Simulation summary

AlIn2SbAs2 (I-4m2) | GGA-PBE | formation enthalpy: -0.24 eV atom⁻¹
rhombohedral perovskite NbKO3 | GGA-PBEsol (remark: without LO-TO splitting) | ω_max(Γ): 568 cm-1 [experiment: highest zone-centre phonon 600 cm⁻¹ (A1(TO) frequency)]
zinc-blende BeS (F-43m) | GGA-PBE | VRH Poisson's ratio: 0.211 | longitudinal sound velocity v_l (polycrystalline): 8.774 km s⁻¹ | v_t (polycrystal): 5.308 km s⁻¹ | θ_D from elastic constants: 716.4 K
CuPt3 (P-6m2) | GGA-PBEsol | average volume per atom: 14.3 Å3/atom
AlB2-type NbB2 | GGA-PBEsol (remark: doubtful) | phonon-limited in-plane resistivity ρ_ab at 300 K: 8.628 μΩ cm | c-axis resistivity due to electron-phonon scattering at 300 K: 8.399 μΩ cm | λ_e-ph: 0.686 [experiment: resistivity 12 μΩ cm (C32, hexagonal), resistivity 32 μΩ cm (300 K), electron–phonon coupling constant 0.36 (polycrystal, by McMillan's formula, McMillan formula from calorimetric Tc and Debye temperature)]
Ti2InC (P63/mmc) | GGA-PBE | mean density of states in a window of roughly ±0.2 eV centred on E_F: 0.308 states/eV per atom
rock-salt TaC (Fm-3m) | GGA-PBEsol (remark: without LO-TO splitting) | ω_max(Γ): 563 cm-1
wurtzite BN | r2SCAN+D3(BJ) | average volume per atom: 5.9 Å3/atom [experiment: BN (F-43m): volume 5.91 Å³/atom (diffraction)]
SnSi5 (I-4m2) | SCAN | electron effective mass: 0.29 m_e
WHf2CN2 (P3m1) | r²SCAN | K_0: 287 GPa
KS3Br (R3m) | r²SCAN | volumetric mass density: 2.202 g/cm3 | average distance from each atom to its closest neighbor: 2.504 Å | a-axis length: 7.531 Å | cell length c: 9.912 Å | d_avg (S site to first-shell neighbours): 2.096 Å
B1 MgO, (110) plane strained biaxially by +2% | vdW-DF | strain energy: 8.440 meV atom⁻¹ | half-trace of the in-plane stress tensor (compression negative): 6.508 GPa
TiGeSb (P4/nmm) | rev-vdW-DF2 | average volume per atom: 19.5 Å3/atom [experiment: volume 18.76 Å³/atom (295 K, diffraction)]
Sn2CuAg (Pmm2) | GGA-PBEsol (remark: doubtful) | mean carrier speed at the Fermi energy: 9.265 10⁵ m/s
AgMo (Pmma) | GGA-PBE | lowest optical phonon frequency at Γ (imaginary shown as negative): -114.7 cm-1
PtRuZrSi2 (I-4m2) | PET-OMat-S (machine-learned potential) | K_0: 186 GPa